Calculated properties

We ran DFT (PBEsol) on FePt3Ni2 [P-1] (P-1 order) and found that its heat of formation is -0.10 eV/atom.
In the lab, UAs2 (P4/nmm) shows a formation enthalpy of -251 kJ/mol (298 K). When UAs2 [Pnma] is calculated with MACE-MPA-0 (machine-learned potential), the heat of formation is -0.58 eV/atom.
When monoclinic RbAlP [C2/m] (+1.6% uniaxial deformation along [010], cell otherwise fixed) is calculated with TASK, the m_h* (harmonic average over directions) is 0.550 m_e.
When tetragonal Sr2FeMoO6 [P4/mmm] (33% unlike-species pairs, P4/mmm ordering) is calculated with MACE-MPA-0 (machine-learned potential), the energy relative to the Fm-3m ordering is 25.64 meV atom⁻¹.
We ran DFT (PBEsol) on orthorhombic SmYCo [Immm] ((100) plane strained biaxially by +1%, remaining dimensions unchanged) (remark: doubtful) and found that its mean nearest-neighbor separation is 2.606 angstrom, its minimum first-shell distance around Y is 2.758 angstrom and its first-shell Y bond distance (max.) is 2.758 angstrom.
When InTlCl6 [R-3] is calculated with SOGGA11 (remark: without LO-TO splitting), the highest optical phonon frequency at Γ is 253 1/cm.
When tetragonal CuNi5Mn2 [I4/mmm] is calculated with rMS-RPBEl, the density of states N(E) averaged over approximately E_F ± 0.2 eV is 0.681 states/eV per atom, the electron spin polarization in an energy window around E_F is -29.03 % and the max. atomic spin moment m_s is 3.584 μB.
When monoclinic Nb2BiN6 [C2/m] is calculated with r2SCAN meta-GGA, the density of states N(E) averaged over approximately E_F ± 0.2 eV is 0.871 states/eV per atom.
When orthorhombic Ta3W3Ti2 [Immm] (P = 16 GPa) is calculated with r2SCAN meta-GGA, the V/N is 15.7 A^3/atom.
When Yb2O2Se [P-3m1] (at 3 GPa) is calculated with HSE06 hybrid DFT, the Θ_D (elastic) is 379.6 K.
In the lab, ZnS (P63mc) shows a volume of 19.81 Å³/atom (4-layer polytype, diffraction). We ran DFT (PBEsol) on 4H-ZnS [P63mc] (initial structure: P63mc) and found that its V/N is 19.2 A^3/atom.
When CrTi3C2N2 [P3m1] is calculated with r2SCAN+rVV10, the heat of formation is -0.87 eV/atom.